Simulation summary

Zr₂InC MAX phase was studied in LAK, where its bulk modulus B equals 119 GPa. Experimentally, Zr2InC (P63/mmc) has a bulk modulus of 127 GPa (211 MAX phase, hexagonal, powder, high-pressure XRD in DAC).
ilmenite (ferrous titanate) was studied in rVV10, under hydrostatic pressure, where its bulk modulus B equals 183 GPa. When it is measured, the bulk modulus is 170 GPa (ilmenite).
Within r²SCANh, α-Li2IrO3 (C2/m) is found to have a bulk modulus B of 140 GPa. Experiment gives Li2IrO3 (C2/m) a bulk modulus of 106 GPa (single crystal, synchrotron single-crystal XRD to 3.8 GPa).
Within optB88-vdW, rock-salt rubidium iodide (Fm3̄m, No. 225) is found to have a bulk modulus B of 12 GPa. In experiments on RbI (Fm-3m), the bulk modulus is 10.8 GPa (298 K, compressibility).
monoclinic Cu6 Sn5 (C2/c, No. 15) was studied in PBEsol, where its bulk modulus B equals 97 GPa. Experimentally, Cu6 Sn5 (C2/c) has a bulk modulus of 84.4 GPa (ultrasonic pulse-echo).
AlSb (F-43m) was studied in PET-MAD, Reuss's bound at 300 K, on a structure that the potential relaxed and DFT didn't, where its bulk modulus B equals 50 GPa. When AlSb (F-43m) is measured, the bulk modulus is 58.2 GPa (zincblende).
Within HSEsol, Ag (elemental silver) is found to have a bulk modulus B of 109 GPa. Experimentally, Ag (Fm-3m) has a bulk modulus of 102 GPa (cubic, 298 K, adiabatic).
Within PBE0, MgO (Fm-3m) is found to have a bulk modulus B of 167 GPa. In experiments on it, the bulk modulus is 163 GPa (periclase, adiabatic).
Within r²SCAN, Reuss's bound at 300 K, CsCl-type MgAg is found to have a bulk modulus B of 65 GPa. In experiments on it, the bulk modulus is 67.6 GPa (beta', single crystal, 150 K, from single-crystal elastic constants).
Within PBE+D3, nickel titanium austenite is found to have a bulk modulus B of 174 GPa. Measurements on TiNi (Pm-3m) find a bulk modulus of 140 GPa (B2).
Within optB86b-vdW, α-aluminum oxide is found to have a bulk modulus B of 240 GPa. In experiments on it, the bulk modulus is 253 GPa (corundum, adiabatic).
Within revPBE, InP (indium(III) phosphide) is found to have a bulk modulus B of 56 GPa. Experiment gives InP (F-43m) a bulk modulus of 73 GPa.
wurtzite AlN (P63mc) was studied in r²SCANh, where its bulk modulus B equals 215 GPa. In the lab, it shows a bulk modulus of 207.9 GPa (wurtzite).
B2 cobalt aluminide was studied in r²SCANh, where its bulk modulus B equals 140 GPa. Experimentally, it has a bulk modulus of 162 GPa (CsCl type).
Within HSE06, tetragonal CsPb₂Br₅ is found to have a bulk modulus B of 12 GPa. In the lab, CsPb2Br5 (I4/mcm) shows a bulk modulus of 11.5 GPa (tetragonal layered, high-pressure diffraction).
cubic tantalum monocarbide was studied in r²SCAN+rVV10, where its bulk modulus B equals 346 GPa. Experimentally, it has a bulk modulus of 330 GPa (298 K, isothermal).
trigonal Pb₅Ge₃O₁₁ (lead germanate) (P3, No. 143) was studied in B3LYP, where its bulk modulus B equals 28 GPa. As measured, it has a bulk modulus of 39.51 GPa (trigonal, single crystal, 298 K, Hill average of single-crystal constants, adiabatic, ultrasonic pulse).
Within optB88-vdW, perovskite sodium magnesium fluoride (Pnma, No. 62) is found to have a bulk modulus B of 73 GPa. Measurements on it find a bulk modulus of 75.6 GPa (single crystal, Brillouin scattering).
Within PBEsol, Reuss's bound at 300 K, on the crystal relaxed again in that, tetragonal ZrSiS (zirconium silicon sulfide) (P4/nmm, No. 129) is found to have a bulk modulus B of 135 GPa. As measured, it has a bulk modulus of 141 GPa (tetragonal PbFCl-type, high-pressure synchrotron XRD).
Within r²SCAN+rVV10, cubic NdB₆ (neodymium hexaboride) (Pm3̄m, No. 221) is found to have a bulk modulus B of 184 GPa. Experimentally, it has a bulk modulus of 205 GPa (single crystal, 200 K, ultrasonic).
Within revPBE, alpha-hafnium is found to have a bulk modulus B of 103 GPa. Experimentally, it has a bulk modulus of 109 GPa.
half-Heusler titanium cobalt antimonide was studied in optB86b-vdW, where its bulk modulus B equals 150 GPa.
RbCaF3 (Pm-3m) was studied in vdW-DF2, where its bulk modulus B equals 51 GPa. Measurements on it find a bulk modulus of 50.33 GPa (perovskite, 298 K, adiabatic, ultrasonic pulse).
Within PBEsol, CsCl-type LaAg is found to have a bulk modulus B of 58 GPa. Experiment gives it a bulk modulus of 48.9 GPa (270 K, from measured elastic constants).